Simulation summary

Crystal & Space group & Case & Method & Remark & Calculated VBM–CBM gap [eV] & measured \\
\hline
triclinic ZrGeSi2O8 & #1 & - & GGA-PBE & - & 4.58 & - \\
rhombohedral indium fluoride & #167 & at 4 GPa & r2SCAN meta-GGA & - & 5.10 & InF3 (R-3c) at ambient pressure: band gap 8.2 eV \\
trigonal Al6As5Sb & #156 & +1% biaxial strain in the (0001) plane & HSE06@PBE & - & 1.29 & - \\
orthorhombic perovskite barium titanate & - & - & DFT-LDA & - & 1.95 & BaTiO3 (perovskite): band gap 3.2 eV (approximate, undoped) \\
tetragonal RuIn3 & #136 & - & r2SCAN+rVV10 & - & 0.39 & - \\
orthorhombic Cu2GaAlO4 & #58 & - & GGA-PBE & - & 1.51 & CuAl0.5Ga0.5O2 (alloy, R-3m): band gap 2.84 eV (optical absorption) \\
ferroelectric orthorhombic zirconia & - & +1.6% uniaxial strain along [001] & GGA-PBE & - & 3.78 & unstrained ZrO2 (monoclinic, P21/c): band gap 5.83 eV (direct) \\
tetragonal BaSrZr2O6 & #123 & +3.6% biaxial strain in the (001) plane, other dimensions held & BLYP & - & 3.08 & - \\
tetragonal Sr2HfPbO6 & #123 & - & GGA-PBEsol & - & 1.89 & - \\
Cd3ZnTe4 & Cm & +1.5% biaxial strain in the (001) plane & DFT-LDA & - & 0.67 & - \\
vanadium(III) oxychloride & - & 2D slab & PBE+U & - & 2.17 & - \\
rhombohedral InAlO3 & #167 & on the lattice of YAlO3 & HSEsol & - & 3.41 & - \\
rhombohedral GeSe & R3m & - & GW (G0W0@PBE) & doubtful: the step to a band edge, which was taken from another method's bands, may not hold here & 0.22 & GeSe (Pnma): band gap 1.13 eV (single crystal, room-temperature absorption) \\
hexagonal WSn3Te8 & #187 & on the lattice of WMo3Te8 & HSE06 hybrid DFT & - & 0.00 & - \\
orthorhombic germanium carbide & #58 & on the lattice of SiC & rSCAN & - & 0.00 & - \\
CdGa2PbO6 & R-3 & at 3 GPa & r2SCAN meta-GGA & - & 1.61 & - \\
W2S3Se & - & 2D slab, +1.5% uniaxial strain along a shortest lattice vector & HSE06@PBE & - & 2.41 & - \\
ScN & P63mc & on the lattice of InN & HSE06 hybrid DFT & - & 4.04 & unstrained ScN (Fm-3m): band gap 0.9 eV \\
orthorhombic BaPbZr2O6 & #25 & +1.5% biaxial strain in the (001) plane & vdW-DF & - & 3.11 & - \\
hexagonal MoSeTe & #187 & -1% biaxial strain in the (0001) plane & GW (G0W0@PBE) & doubtful & 1.06 & - \\
wurtzite aluminum phosphide & - & - & GW (G0W0@PBE) & - & 2.75 & AlP (phase not stated): band gap 2.45 eV (approximate) \\
rhombohedral Ga3Al2P5 & #160 & - & HSE06 hybrid DFT & - & 2.17 & - \\
In3AlP3As & Cm & - & HSE06@PBE & - & 1.69 & - \\
trigonal ZrMoCN & #164 & -3% biaxial strain in the (0001) plane & GGA-PBEsol & - & 0.00 & - \\